Simulation summary

crystal & space group & system & functional & computed bandgap energy [eV] & experiment \\
\hline
Cd2SSe & I-42d & (110) surface, 6.3 Å film & PBEsol & 1.61 & - \\
Y5Zn & P4/mmm & (110) surface, 10.0 Å film & vdW-DF-C09 & 0.00 & - \\
SnBa3N(11-20) surface & P6_3/mmc, no. 194 & 7.6 Å film & rev-vdW-DF2 & 0.00 & - \\
VCl3 & R-3 & sheet, 1 layer & rev-vdW-DF2 & 0.00 & VCl3 (R-3): band gap = 2.08 eV (film, 1 layer, 4.3 K, scanning tunnelling spectroscopy) \\
TaMoO4 & I41md & - & sX-LDA & 0.00 & - \\
RhCoRu6Sc8 & Cmmm, no. 65 & - & SOGGA & 0.00 & - \\
Ca3V2O8 & C2/m & - & mBJ & 4.32 & Ca3V2O8 (R3c): optical gap = 3.5 eV (fundamental absorption boundary, optical absorption) \\
YS & - & (001) film, about 11 Å thick, with Gd for the outermost Y & HSE06 & 0.00 & - \\
Mo4V & C2/m, no. 12 & - & HSE06 & 0.00 & - \\
alpha-calcium pentafluoroaluminate & C2/c, no. 15 & - & GW (G0W0 from HSE06) & 12.14 & - \\
RuLaSbO6 & P312, no. 149 & - & HSE06 & 1.64 & - \\
PdV(001) surface & P4/nmm, no. 129 & 5.9 Å film & HISS & 0.00 & - \\
CdZn2STe2 & Imm2 & (100) surface, 12.6 Å film & HISS+SOC & 2.41 & - \\
lithium hexafluorostannate & P321, no. 150 & - & HSE06 & 8.00 & - \\
Cu6Se3SCl4 & R3, no. 146 & - & WC & 0.00 & - \\
AuPd4W(110) surface & Pmmm, no. 47 & 6.8 Å film & HSE06 & 0.00 & - \\